First-principles data

compound & space group & case & measured & method & remark & result \\
\hline
CaTiPt2Al & I-4m2 & - & - & DFT (r2SCAN) & - & ρλ figure of merit for c-axis transport 22.35 10⁻¹⁶ Ω m² \\
titanium iridium phosphide TiIrP & F$\bar{4}$3m & - & - & AM05 & - & electron band mass 0.55 m_e \\
CdZn3O4 & Pmm2 & - & CdZn3O4 (alloy, P63mc): band gap = 2.46 eV (film, near-band-edge luminescence) & DFT (r2SCAN) & - & theoretical E$_{gap}$ 0.68 eV \\
ordered Ga$_{0.25}$Al$_{0.5}$In$_{0.25}$As$_{0.5}$P$_{0.25}$Sb$_{0.25}$ & Pm & - & - & DFT-PBEsol & - & polycrystalline longitudinal sound velocity 4.876 km s⁻¹; S-wave velocity of the polycrystalline material 2.714 km s⁻¹; Debye temperature from elastic constants 308.1 K \\
K$_2$HgBr$_2$Cl$_2$ & C2/m & - & - & DFT-PBEsol & - & volume per atom 30.8 Å^3/atom \\
rocksalt CdSe & - & (001) biaxial strain, ε = +1% & unstrained CdSe (hexagonal, P63mc): band gap = 1.74 eV & HSE12 & doubtful & theoretical E$_{gap}$ 0.76 eV \\
In3Al4P4As3 & R3m & on the lattice of In3Al4P4Sb3 & - & hybrid DFT (HSE06) & - & theoretical direct gap E$_g$,dir 0.898 eV \\
intermetallic WMn$_2$Pt & P4/mmm & - & - & PBEsol+DMFT & - & largest persistent d-electron local moment in the paramagnet 1.038 μB; largest unscreened (instantaneous) d-shell local moment 2.222 μB; mass enhancement m*/m 2.300 \\
HfSnO4 & Cmmm & - & - & TASK & - & theoretical E$_{gap}$ 3.94 eV \\
Cd3Be2S4Te & R3m & - & - & DFT (r2SCAN) & - & formation energy from the elements -0.77 eV/atom \\
WMo2VC4 & Pmm2 & - & - & SevenNet-l3i5 (machine-learned potential) & without LO-TO splitting & highest Γ-point phonon frequency 753 cm-1 \\
SbNO & Cc & (001) biaxial strain, ε = +0.5% & - & PET-OMat-S (machine-learned potential) & - & volume per atom 21.0 Å^3/atom \\
KRbMg2Bi2 & P4mm & - & - & DFT-PBEsol & - & min. optical phonon freq. at Γ (imag. as negative) 53.22 cm-1; κ$_l$,avg (300 K) 2.059 W/m-K; 300 K lattice thermal conductivity (LTC) transverse to the c axis 2.708 W/m-K; lattice thermal conductivity κ$_L$ along c at room temperature 0.760 W/m-K; average lattice thermal conductivity of the isotopically pure crystal at room temperature 2.093 W/m-K \\
intermetallic MgSn$_5$ & P$\bar{6}$2m & - & - & OFR2 & - & density of states N(E) averaged over approximately E$_F$ ± 0.2 eV 0.494 states/eV per atom \\
lithium barium antimonide LiBaSb & P$\bar{6}$m2 & in the unit cell of LiBaAs & - & DFT-PBEsol & - & nearest-neighbor distance averaged over all atoms 2.869 angstrom; mean distance between the antimony site and the 3 closest atoms 2.587 angstrom \\
Lu3ScC2Cl4 & Pm & - & - & SevenNet-l3i5+D3(BJ) (machine-learned potential) & - & volume per atom 19.7 Å^3/atom \\
ordered Ga$_{0.25}$Al$_{0.75}$Sb$_{0.25}$As$_{0.75}$ & R3m & under uniaxial strain of -3.6% in the [1$\bar{1}$00] direction & - & DFT-PBEsol & - & strain-induced change in total energy 9.879 meV/atom; uniaxial stress (tension positive) -3.564 GPa \\
intermetallic VPd$_3$ & Pm$\bar{3}$m & under uniaxial strain of +1.5% in the [111] direction & unstrained VPd3 (I4/mmm): volume = 14.34 Å³/atom (diffraction) & HISS & not the ground state; doubtful & volume per atom 15.6 Å^3/atom \\
Sc3GeTe2 & Immm & on the lattice of Sc3SiTe2 & - & DFT-PBEsol & - & density of states N(E) averaged over approximately E$_F$ ± 0.2 eV 0.391 states/eV per atom \\
ordered PbS$_{0.2}$Se$_{0.6}$Te$_{0.2}$ & I4mm & under uniaxial strain of -2.25% in the [001] direction & - & hybrid DFT (HSE06) & - & theoretical E$_{gap}$ 0.67 eV \\
Si$_2$CGe & P$\bar{4}$m2 & -1.5% axial strain along [100] at fixed cross-section & - & DFT-PBEsol & - & density of states N(E) averaged over approximately E$_F$ ± 0.2 eV 0.143 states/eV per atom; strain-induced change in total energy 1.763 meV/atom; uniaxial stress (tension positive) -2.415 GPa \\
BaCaAsF & P4/nmm & - & - & hybrid DFT (HSE06) & without LO-TO splitting & highest Γ-point phonon frequency 258 cm-1 \\
BeCd$_4$SeTe$_4$ & Imm2 & - & - & DFT-PBEsol & doubtful & direction-averaged optical dielectric constant 8.600; mean long-wavelength refractive index 2.933 \\
Al$_7$P$_2$As$_3$Sb$_2$ & R3m & (10$\bar{1}$0) biaxial strain, ε = -3% & - & DFT (r2SCAN) & - & lattice parameter c 67.94 angstrom; ρ$_{calc}$ 3.712 g/cm3; nearest-neighbor distance averaged over all atoms 2.419 angstrom; shortest P–X distance (X in the first shell) 2.331 angstrom; maximum first-shell bond length around phosphorus 2.454 angstrom; strain component in the direction normal to (10$\bar{1}$0) 2.020 % \\
AgLa & Pm-3m & - & - & WC & - & density of states N(E) averaged over approximately E$_F$ ± 0.2 eV 1.077 states/eV per atom; average v$_F$ 4.611 10⁵ m/s \\
Hf$_2$V$_2$CN$_2$ & Imm2 & - & - & PET-OMat-S (machine-learned potential) & - & volume per atom 11.8 Å^3/atom \\
TiV$_2$CN$_2$ & P3m1 & - & - & r2SCAN+rVV10 & - & degree of spin polarisation around E$_F$ -28.33 %; maximum local spin moment 0.507 μB \\
SrPtSO$_6$ & P312 & - & - & BEEF-vdW & - & theoretical direct gap E$_g$,dir 2.071 eV \\
NaMg$_2$InSeS$_3$ & Cm & - & - & DFT-PBEsol & - & volume per atom 25.2 Å^3/atom \\
Y3ScS4 & Pm-3m & - & - & DFT-PBEsol & - & volume per atom 19.6 Å^3/atom \\
ScSnIO6 & P312 & +1.2% biaxial strain in the (0001) plane & - & DFT-PBEsol & - & min. optical phonon freq. at Γ (imag. as negative) 68.71 cm-1 \\
intermetallic BaMgZnGa$_2$ & F222 & - & - & HISS & - & density of states N(E) averaged over approximately E$_F$ ± 0.4 eV 0.409 states/eV per atom \\